Calculated properties

tetragonal hafnium oxide, biaxial ε∥ = -2.4%, (001) plane by PBEsol => mean in-plane stress, positive in tension -15.78 GPa
AgRu3 (Pm-3m) by PBEsol => density of states within about 0.2 eV of the Fermi level 1.462 states/eV per atom, mean Fermi velocity 3.450 10⁵ m/s, spin polarisation near the Fermi level 17.36 %, shear modulus (Hill average) 120.5 GPa, Young's modulus (Hill average) 313.8 GPa, elastic constant C11 387.6 GPa
HfNbC₂ (P4/mmm, tetragonal) by revPBE => density of states within about 0.2 eV of the Fermi level 0.303 states/eV per atom
BaRuO₂Se (P4/mmm, tetragonal), at 15 gigapascals by PBE => volume 15.8 Å³/atom
AlB₇P₈ (P6̄m2, hexagonal) by PET-MAD-S 1.6 (machine-learned potential) (remark: doubtful: it includes the strain energy of another functional's geometry) => formation energy 0.05 eV/atom
ordered Sn₀.₅Ge₀.₂₅Si₀.₂₅O₂ (C2, monoclinic) by PBE => mean electron effective mass 0.47 m_e
IrCo (R3̄m, rhombohedral), +1.6% [112̄0] uniaxial strain, lateral dimensions fixed by PET-OMat-S (machine-learned potential) (remark: not the ground state) => energy relative to the unstrained cell 4.371 meV/atom, uniaxial stress, positive in tension 6.628 GPa
Ba₃ZrTi₂O₉ (P4/mmm, tetragonal), biaxial ε∥ = -0.5%, (001) plane by rigid-ion Morse (force field) => volume 13.5 Å³/atom
MgZn₂O₃ (C2/m, monoclinic), +1.6% [100] uniaxial strain, lateral dimensions fixed by PBEsol => calculated band gap 1.60 eV; vs observed: MgZn2O3 (alloy, P63mc): band gap = 3.99 eV (film, optical transmission)
CoPtB₂ (Amm2, orthorhombic), lattice parameters set to CoNiB₂ values by PBE => mean distance to the nearest neighbour 1.911 Å, mean distance from the Pt site to its 7 nearest neighbours 2.163 Å
Pd₃CuSn₄ (P3̄m1, trigonal) by PET-OMat-S (machine-learned potential) => bulk modulus 89 GPa
Ca₃Pb (Pm3̄m, cubic) by MS2 (remark: doubtful: the average over energy may be far from the value at the Fermi level itself, and can even change the other way) => density of states within about 0.2 eV of the Fermi level 0.365 states/eV per atom, mean Fermi velocity 1.532 10⁵ m/s
ordered Hf₀.₂₅Zr₀.₂₅Ti₀.₅O₂ (I4̄, tetragonal) by r2SCAN (remark: doubtful: it includes the strain energy of another functional's geometry) => formation energy -3.58 eV/atom
GeSiN₂O (P2₁, monoclinic), biaxial ε∥ = -1.5%, (010) plane by PBEsol => static dielectric constant 6.8
HgZn₂Sn₃P₆ (P4̄m2, tetragonal), biaxial ε∥ = +1.5%, (001) plane by PBE => volume 24.6 Å³/atom
InGaP2 (R3m), +2% biaxial strain in the (0001) plane by PBE => volume 24.4 Å³/atom
RbSr₂AsI₂ (P6̄m2, hexagonal) by PBEsol => formation energy -1.46 eV/atom
VWN₂ (Imm2, orthorhombic) by r2SCAN => volume 9.4 Å³/atom
marcasite iron ditelluride (Pnnm, orthorhombic), -3% [010] uniaxial strain, lateral dimensions fixed by PBE => mean distance to the nearest neighbour 2.506 Å, shortest distance from Te to its first shell of neighbours 2.506 Å, longest distance from Te to its first shell of neighbours 2.555 Å
C, sheet, +0.5% biaxial strain in its plane by CHGNet 0.3.0 (machine-learned potential) => energy relative to the unstrained cell 0.937 meV/atom, mean in-plane stress, positive in tension 1.432 N/m
TaSnSe₄, two-dimensional (2D) nanosheet by r2SCAN => work function 5.47 eV
KLaHf₂O₆ (Fm3̄m, cubic) by AM05 => volume 13.7 Å³/atom
Ga₃Al₄As₇ (R3m, rhombohedral), ordered, space group R3m, 14% unlike pairs by WC (remark: doubtful: it includes the strain energy of another functional's geometry) => energy relative to the R3m order with 29% unlike pairs -0.954 meV/atom
LaBi₂FeO₆ (R3, rhombohedral) by r2SCAN+rVV10 (remark: doubtful) => mean electron effective mass 3.92 m_e
YInGa₄Al₂N₈ (Pm, monoclinic), -2.4% uniaxial strain parallel to [100] by PBEsol => mean electron effective mass 0.20 m_e
Ge₂Au₂Te₅ (P3̄m1, trigonal) by LDA (remark: doubtful) => density of states within about 0.2 eV of the Fermi level 0.411 states/eV per atom
Zr₃Si₃N₈ (R3̄m, rhombohedral) by PET-MAD-S 1.6 (machine-learned potential) => lowest optical phonon at the zone centre (negative if imaginary) -152.7 cm⁻¹
ordered In₀.₇₅Ga₀.₂₅S (P3m1, trigonal) by MACE-MPA-0+D3(BJ) (machine-learned potential) => formation energy -0.63 eV/atom
2H-WS2 (P63/mmc) by LDA => lowest optical phonon at the zone centre (negative if imaginary) 31.62 cm⁻¹
Pt₃Co₂Al₅ (C2/m, monoclinic) by rSCAN => density of states within about 0.2 eV of the Fermi level 0.373 states/eV per atom
PtCu (P3m1, trigonal), biaxial ε∥ = +0.75%, (0001) plane by r2SCAN => lattice constant a 2.726 Å, lattice constant c 12.83 Å, density 15.59 g/cm³, mean distance to the nearest neighbour 2.585 Å, shortest distance from Pt to its first shell of neighbours 2.625 Å, longest distance from Pt to its first shell of neighbours 2.895 Å; vs observed: unstrained PtCu (hongshiite, R-3m): density = 15.63 g/cm³
AgIn (P4/mmm, tetragonal), biaxial ε∥ = +1%, (100) plane by PET-OMat-S (machine-learned potential) => energy relative to the unstrained cell 0.438 meV/atom, mean in-plane stress, positive in tension 0.324 GPa